First-principles data

* 8H-silicon carbide, uniaxial strain ε = -3% along [0001]: LDA hole effective mass (harmonic mean over directions) 0.540 m0, strain energy per atom 16.34 meV atom⁻¹, axial stress under uniaxial loading (tensile positive) -17.37 GPa; vs experimental value: unstrained SiC (α, P63mc): hole mass = 1 m_e (weighted average)
* Ba₂SnTiO₆ (space group P4mm), under +4.5% shear between [001] and [100]: GLLB-SC (remark: doubtful) hole effective mass (harmonic mean over directions) 1.380 m0
* Cs₂RbI₃ (space group I4/mmm): GGA-PBE hole effective mass (harmonic mean over directions) 1.408 m0, modulus of rigidity (Hill average) 4.27 GPa, Young's modulus (Voigt–Reuss–Hill average) 10.91 GPa, C11 13.19 GPa, C12 8.43 GPa
* B₂AsSb (space group R3m), in the unit cell of B₂PSb: BLYP hole effective mass (harmonic mean over directions) 0.235 m0
* fluorite CdF2 (space group Fm-3m), -4.5% uniaxial strain along [110], other dimensions held: WC (remark: doubtful) hole effective mass (harmonic mean over directions) 2.889 m0
* KAuS₅ (space group Ibam), under +3.6% shear between [010] and [001]: GGA-PBEsol (remark: doubtful: the differences between the cells may be largely numerical noise or rounding) hole effective mass (harmonic mean over directions) 1.668 m0
* Hf₃TiO₈ (space group C222), under biaxial strain of +1% in the (001) plane: GGA-PBE (remark: doubtful) hole effective mass (harmonic mean over directions) 3.175 m0
* CdZnNbVO7 (space group P1): GGA-PBEsol hole effective mass (harmonic mean over directions) 2.426 m0
* cubic CsPbBr3 (space group Pm-3m), +0.75% biaxial strain in the (001) plane: LAK hole effective mass (harmonic mean over directions) 0.224 m0, strain energy per atom 0.729 meV atom⁻¹, average in-plane stress (tensile positive) 0.400 GPa; vs experimental value: unstrained CsPbBr3 (Pnma): hole mass = 0.24 m_e (single crystal, angle-resolved photoelectron spectroscopy)
* indium monosulfide (space group C2/m), under biaxial strain of -0.5% in the (001) plane: r²SCAN+rVV10 hole effective mass (harmonic mean over directions) 0.394 m0, strain energy per atom 0.282 meV atom⁻¹, average in-plane stress (tensile positive) -0.386 GPa
* BST50 (space group Amm2), uniaxial strain ε = -0.75% along [001]: GGA-PBE (remark: doubtful) hole effective mass (harmonic mean over directions) 1.230 m0
* LaLuAl₂O₆ (space group Pmma), under biaxial strain of -2.4% in the (010) plane: PBE+D3(BJ) (remark: doubtful) hole effective mass (harmonic mean over directions) 1.449 m0
* orthorhombic silver sulfate (space group Fddd), under biaxial strain of -3% in the (100) plane: mBJ (remark: doubtful) hole effective mass (harmonic mean over directions) 2.097 m0
* germanium monoxide (space group Cmce): LDA hole effective mass (harmonic mean over directions) 1.413 m0
* HfSSe, sheet, +2.25% biaxial strain in its plane: LDA hole effective mass (harmonic mean over directions) 0.191 m0, strain energy per atom 10.49 meV atom⁻¹, average in-plane stress (tensile positive) 1.965 N/m
* LiLaTi2O6 (space group I-42m), at 6 GPa: GGA-PBEsol (remark: doubtful) hole effective mass (harmonic mean over directions) 2.642 m0
* LaScB₂S₆ (space group R-3), in the unit cell of LuScB₂S₆: r²SCAN hole effective mass (harmonic mean over directions) 0.660 m0
* NaLuTi₂O₆ (space group Amm2): WC hole effective mass (harmonic mean over directions) 1.436 m0
* rock-salt magnesium sulfide (space group Fm-3m): GLLB-SC hole effective mass (harmonic mean over directions) 0.578 m0
* Ba2Cd2BiAsF2 (space group P4mm), -0.5% biaxial strain in the (001) plane: GGA-PBE hole effective mass (harmonic mean over directions) 0.247 m0, strain energy per atom 0.274 meV atom⁻¹, average in-plane stress (tensile positive) -0.364 GPa
* GeSiO₄ (space group Cc), under biaxial strain of -1% in the (100) plane: r²SCAN (remark: doubtful) hole effective mass (harmonic mean over directions) 7.101 m0
* KLaTi₂O₆ (space group P4/mmm), +3% biaxial strain parallel to (100), zero out-of-plane strain: GGA-PBE (remark: doubtful) hole effective mass (harmonic mean over directions) 1.161 m0
* Rb₆AuCuO₂ (space group P-6m2): PBE+D3(BJ) (remark: doubtful) hole effective mass (harmonic mean over directions) 4.032 m0
* AlBN₂ (space group R3m), uniaxial strain ε = +1% along [0001]: SCAN (remark: doubtful) hole effective mass (harmonic mean over directions) 0.677 m0
* Ba₂ZrPbO₆ (space group P4/mmm), +1% biaxial strain parallel to (110), zero out-of-plane strain: vdW-DF-C09 (remark: doubtful) hole effective mass (harmonic mean over directions) 1.188 m0
* Pb₂ZrHfO₆ (space group P4mm): GGA-PBE hole effective mass (harmonic mean over directions) 0.628 m0
* Ag₅PS₄Cl₂ (space group Amm2), under biaxial strain of -1.6% in the (010) plane: LDA hole effective mass (harmonic mean over directions) 0.814 m0
* MgZnTi₂O₆ (space group R3), +1% biaxial strain parallel to (0001), zero out-of-plane strain: GGA-PBE (remark: doubtful) hole effective mass (harmonic mean over directions) 2.009 m0
* InGa₃O₆ (space group Cm): RPBE (remark: doubtful) hole effective mass (harmonic mean over directions) 0.661 m0
* GaAl2B2N5 (space group Cm), +2% uniaxial strain along [001], other dimensions held: LDA (remark: doubtful) hole effective mass (harmonic mean over directions) 0.803 m0
* CdZnS₂ (space group P6₃mc), under biaxial strain of -1% in the (10-10) plane: GGA-PBEsol hole effective mass (harmonic mean over directions) 0.386 m0, strain energy per atom 1.689 meV atom⁻¹, average in-plane stress (tensile positive) -1.078 GPa
* PbBi₂TiO₆ (space group R3), under biaxial strain of -1% in the (0001) plane: LDA+U hole effective mass (harmonic mean over directions) 1.022 m0, strain energy per atom 1.790 meV atom⁻¹, average in-plane stress (tensile positive) -1.902 GPa